Simulation summary

r²SCAN+rVV10 gives Gd2SnO5 (P212121) a V/N of 13.5 A^3/atom. r2SCAN meta-GGA predicts that trigonal Li<sub>2</sub>NiSi<sub>2</sub> (P-3m1, No. 164) has a V/N of 14.3 A^3/atom. r2SCAN meta-GGA gives orthorhombic Pd<sub>2</sub>HfO<sub>6</sub> (Pbcn, No. 60) a V/N of 11.1 A^3/atom. r²SCAN+rVV10 predicts that hexagonal InSiPS<sub>2</sub> (P6<sub>3</sub>/mmc, No. 194) has a V/N of 19.9 A^3/atom. r²SCANh gives orthorhombic lithium borohydride a V/N of 8.6 A^3/atom. r²SCAN+U gives triclinic CuTiO<sub>3</sub> (copper titanate) (P-1, No. 2) a V/N of 10.6 A^3/atom. r2SCAN meta-GGA gives triclinic RuIrSn<sub>6</sub> (P-1, No. 2) a V/N of 22.5 A^3/atom. r²SCAN+U predicts that monoclinic Na<sub>2</sub>CrF<sub>4</sub> (P2<sub>1</sub>/c, No. 14) has a V/N of 12.7 A^3/atom. In the lab, it shows a volume of 12.92 Å³/atom (diffraction).